With rSCAN, we obtain for lead diiodide (PbI₂) in #64 a directional harmonic mean hole mass ⟨1/m_h*⟩⁻¹ of 0.816 m₀. Calculations on CdAgAsS₃ in #9 with PBEsol yield a directional harmonic mean hole mass ⟨1/m_h*⟩⁻¹ of 0.879 m₀. Calculations on PbCsI₂Br perovskite in #123 with PBE yield a directional harmonic mean hole mass ⟨1/m_h*⟩⁻¹ of 0.163 m₀. With PBEsol+D3(BJ), we obtain for the cadmium mercury bromide CdHgBr₄ in #12 a directional harmonic mean hole mass ⟨1/m_h*⟩⁻¹ of 0.927 m₀. With PBE+rVV10L+U, we obtain for Cr2TaNbO8 in Imm2 a directional harmonic mean hole mass ⟨1/m_h*⟩⁻¹ of 1.891 m₀ and a max. atomic spin moment m_s of 2.868 μB. Calculations on Ge₃SiO₈ in #10 with PBE yield a directional harmonic mean hole mass ⟨1/m_h*⟩⁻¹ of 1.328 m₀, a VRH shear modulus G of 138.0 GPa, a modulus of elasticity (Hill average) of 341.9 GPa, a Poisson's ratio (Voigt–Reuss–Hill average) of 0.238, a longitudinal sound velocity v_l (polycrystalline) of 8.502 km s⁻¹ and a polycrystalline shear wave velocity of 4.982 km s⁻¹. Calculations on InAlO3 in Cm with PBEsol (remark: doubtful) yield a directional harmonic mean hole mass ⟨1/m_h*⟩⁻¹ of 2.696 m₀. With r²SCAN, we obtain for the indium gallium aluminum antimonide In₃GaAlSb₅ in #6 (remark: doubtful: the gap is so narrow that the bands may be inverted) a directional harmonic mean hole mass ⟨1/m_h*⟩⁻¹ of 0.053 m₀. With PBE, we obtain for CdI2-type hafnium(IV) sulfide a directional harmonic mean hole mass ⟨1/m_h*⟩⁻¹ of 0.678 m₀. Calculations on the vanadium tungsten oxide V₂WO₈ in #3 with LAK yield a directional harmonic mean hole mass ⟨1/m_h*⟩⁻¹ of 1.887 m₀. Calculations on Al₄AsP₃ in #215 with RPBE yield a directional harmonic mean hole mass ⟨1/m_h*⟩⁻¹ of 0.315 m₀, a VRH shear modulus G of 45.14 GPa, a modulus of elasticity (Hill average) of 112.8 GPa, a highest Γ-point phonon frequency of the simulation cell of 407.8 cm^-1, an AlP–AlAs mixing energy (F4̄3m endmembers as reference) of 6.562 meV per atom and a Poisson's ratio (Voigt–Reuss–Hill average) of 0.249. Calculations on a sheet of Hf2TiS6 in C2/m (1 layer) with GLLB-SC yield a directional harmonic mean hole mass ⟨1/m_h*⟩⁻¹ of 0.266 m₀. Calculations on the indium scandium nitride In₂ScN₃ in #36 with PBE yield a directional harmonic mean hole mass ⟨1/m_h*⟩⁻¹ of 1.448 m₀, a VRH shear modulus G of 48.85 GPa, a modulus of elasticity (Hill average) of 130.0 GPa, a highest Γ-point phonon frequency of the simulation cell of 601.7 cm^-1, a Poisson's ratio (Voigt–Reuss–Hill average) of 0.330 and a longitudinal sound velocity v_l (polycrystalline) of 5.843 km s⁻¹. Calculations on AlIn2Ga3N6 in Cm with PBE yield a directional harmonic mean hole mass ⟨1/m_h*⟩⁻¹ of 0.340 m₀ and an AlIn₅N₆–AlGa₅N₆ mixing energy (P31m endmembers as reference) of 45.97 meV per atom. Calculations on the indium gallium oxide InGaO₃ in #8 with PBEsol yield a directional harmonic mean hole mass ⟨1/m_h*⟩⁻¹ of 1.894 m₀. Calculations on Bi₄Se₃SCl₄ in #6 with LDA yield a directional harmonic mean hole mass ⟨1/m_h*⟩⁻¹ of 3.046 m₀. With mBJ, we obtain for potassium hexafluoropalladate(IV) (K₂PdF₆) in #225 (remark: doubtful) a directional harmonic mean hole mass ⟨1/m_h*⟩⁻¹ of 8.617 m₀. Calculations on the barium lead zirconium oxide BaPbZr₂O₆ in #123 with r²SCAN (remark: doubtful) yield a directional harmonic mean hole mass ⟨1/m_h*⟩⁻¹ of 1.628 m₀. With RPBE, we obtain for yttrium orthoniobate (YNbO₄) in #13 a directional harmonic mean hole mass ⟨1/m_h*⟩⁻¹ of 1.775 m₀. Calculations on HfSnSi2O8 in Immm with PBE yield a directional harmonic mean hole mass ⟨1/m_h*⟩⁻¹ of 1.599 m₀. Calculations on a 2D sheet of lead bismuth selenide PbBi₂Se₄ in #166 (thickness of 2 layers) with rev-vdW-DF2 yield a directional harmonic mean hole mass ⟨1/m_h*⟩⁻¹ of 1.317 m₀. With PBE+D3(BJ), we obtain for Bi₂Sb₄Se₆Te₃ in #12 a directional harmonic mean hole mass ⟨1/m_h*⟩⁻¹ of 0.118 m₀. With PBE+D3(BJ), we obtain for a sheet of Sn2Pt2S7Se in Cm (1 layer) a directional harmonic mean hole mass ⟨1/m_h*⟩⁻¹ of 0.605 m₀. With PBE, we obtain for Sc2In2Al3GaO12 in R3 (remark: doubtful) a directional harmonic mean hole mass ⟨1/m_h*⟩⁻¹ of 3.085 m₀. With mBJ, we obtain for NaKH₂SeS in #6 a directional harmonic mean hole mass ⟨1/m_h*⟩⁻¹ of 1.532 m₀. Calculations on the tin silicide SnSi₅ in #44 with LDA (remark: doubtful: the gap is so narrow that the bands may be inverted) yield a directional harmonic mean hole mass ⟨1/m_h*⟩⁻¹ of 0.186 m₀. Calculations on zinc-blende aluminium nitride with revTPSS yield a directional harmonic mean hole mass ⟨1/m_h*⟩⁻¹ of 0.636 m₀. With r²SCAN, we obtain for Li₂NaN₃C₃O₃ in #8 (remark: doubtful) a directional harmonic mean hole mass ⟨1/m_h*⟩⁻¹ of 2.519 m₀. Calculations on W₂S₃Se in #31 with LDA yield a directional harmonic mean hole mass ⟨1/m_h*⟩⁻¹ of 0.665 m₀. Calculations on ZrAsPS6 in Pm with PBEsol (remark: doubtful) yield a directional harmonic mean hole mass ⟨1/m_h*⟩⁻¹ of 0.882 m₀. Measurements on MoS2 (2H, P63/mmc) find a hole mass of 0.8 m_e (in the basal plane, 20 K, ARPES). With LDA, we obtain for 3R-molybdenum(IV) sulfide a directional harmonic mean hole mass ⟨1/m_h*⟩⁻¹ of 0.660 m₀. Calculations on SnZn₂SiN₄ in #7 with PBE yield a directional harmonic mean hole mass ⟨1/m_h*⟩⁻¹ of 0.931 m₀.